First-principles data

ZnBa$_4$O$_5$ [I4] | rigid-ion Morse (force field) (remark: doubtful: it relaxed to a cell whose proportions differ from the given one's by over 8%) | average volume per atom 18.6 Å³/atom
Bi$_2$ZrTi$_3$P$_2$ [P$\bar{6}$m2] | MACE-MPA-0 (machine-learned potential) | average volume per atom 19.6 Å³/atom
SnHfS$_2$Se$_2$ [C2/m] | rVV10 | average volume per atom 25.1 Å³/atom
Ni$_3$Nb [Pmmn] | optB88-vdW | average volume per atom 12.3 Å³/atom [experimental value: volume 12.32 Å³/atom (diffraction)]
CuPt$_8$ [I4/mmm] | r²SCAN+SOC | average volume per atom 14.9 Å³/atom
MnV$_{11}$ [Immm] | HSE06 (remark: doubtful: it relaxed to a cell whose proportions differ from the given one's by over 8%) | average volume per atom 12.8 Å³/atom
InGeTe2 [Fd-3m] | PET-MAD-S 1.6 (machine-learned potential) | average volume per atom 28.4 Å³/atom
NbSr$_3$N$_3$ [Cmcm] | SevenNet-0+D3(BJ) (machine-learned potential) | average volume per atom 19.5 Å³/atom
AgSr$_2$LiO$_4$ [P4/mmm] | vdW-DF-C09 | average volume per atom 13.8 Å³/atom
Zn$_2$SnCaO$_4$ [Imm2] | rev-vdW-DF2 | average volume per atom 16.0 Å³/atom
MgGeZnSe$_3$ [P3m1], under 1 GPa | SevenNet-0 (machine-learned potential) | average volume per atom 21.0 Å³/atom
C$_{16}$H$_4$I$_4$Sb$_4$ [P$\bar{1}$], under 1.5 GPa | r²SCAN+D3(BJ) | average volume per atom 17.2 Å³/atom
Ga$_4$CuAgPtNi [Pmm2] | SevenNet-l3i5 (machine-learned potential) | average volume per atom 15.5 Å³/atom
ZnAu$_2$Ba$_2$ [C2/m], -0.8% (001) biaxial strain | HSE03 | average volume per atom 31.0 Å³/atom
Al$_2$Co$_3$Mn [P$\bar{3}$m1] | r2SCAN | average volume per atom 11.4 Å³/atom
C$_6$H$_6$Se$_4$ [P2$_1$], under 2 GPa | rVV10 | average volume per atom 12.5 Å³/atom
AlTi$_5$ZrP$_2$ [Amm2] | PBEsol | average volume per atom 15.9 Å³/atom
Mg$_4$Ca$_3$BaP$_4$H$_4$ [I4mm] | r2SCAN | average volume per atom 18.7 Å³/atom
GaSrB$_2$O$_6$ [R$\bar{3}$] | MACE-MPA-0 (machine-learned potential) | average volume per atom 11.9 Å³/atom
GaInB$_2$As$_4$ [P1], +0.75% (001) biaxial strain | PBEsol | average volume per atom 19.1 Å³/atom
Cu3Ga2Sn [Amm2] | PBEsol | average volume per atom 15.2 Å³/atom
delta-Al$_3$Pd$_2$ [P$\bar{3}$m1], -1% uniaxial deformation along [1$\bar{1}$00] | PBEsol | average volume per atom 15.7 Å³/atom
CdZnNi$_2$Mg$_4$Ba$_2$ [P4mm] | HSEsol | average volume per atom 24.0 Å³/atom
PdRb$_2$H$_6$ [Fm$\bar{3}$m], -0.5% (001) biaxial strain | HSE06 | average volume per atom 17.4 Å³/atom